DFT results

Compound  Symmetry  Functional  Result  measured
KNbOI4  C2  r2SCAN+rVV10  step in the vacuum level across a free layer 0.00 eV; depth of a free layer's lowest empty level below the vacuum's 5.32 eV  -
KPbNbTcO6  P4/nmm  r2SCAN meta-GGA  volume 13 Å³ per atom  -
Rb2PbO2F2  Pbam  HSE06 hybrid DFT  computed band gap 2.6 eV  -
KNaO  C2/m  r2SCAN meta-GGA  volume 18 Å³ per atom  -
Cs2CuAlF6  Fm-3m  r2SCAN meta-GGA  net magnetic moment 0.0 μB per atom  -
LuNbO4  P2/c  GW (G0W0@r2SCAN)  computed band gap 5.4 eV  -
La3US4  Cmmm  DFT (PBE)  volume 24 Å³ per atom  -
BaSO3  P21/m  PBE0  volume 16 Å³ per atom  -
BaEr2NiO5  Immm  r2SCAN+U  formation energy -3.2 eV per atom  -
CsIrO4  C2/c  r2SCAN meta-GGA  formation energy -1.0 eV per atom  -
LiMnH2  R-3m  r2SCAN meta-GGA  volume 8 Å³ per atom  -
PaCl4F  Cc  HSE06 hybrid DFT  computed band gap 3.9 eV  -
ThZrPt2Sn2  R3m  r2SCAN meta-GGA  formation energy -1.1 eV per atom  -
CuScS2  P-3m1  HSE06 hybrid DFT  computed least direct gap 1.61 eV  CuScS2 (P3m1): smallest direct gap = 2.3 eV (optical absorption)
Na2FeInO4  P2/m  r2SCAN+U  formation energy -1.9 eV per atom  -
TlBi3O4Br2  P4/mmm  r2SCAN+rVV10  density 8.59 g/cm³; energy above competing phases 0 meV/atom; cohesive energy 3.71 eV/atom  -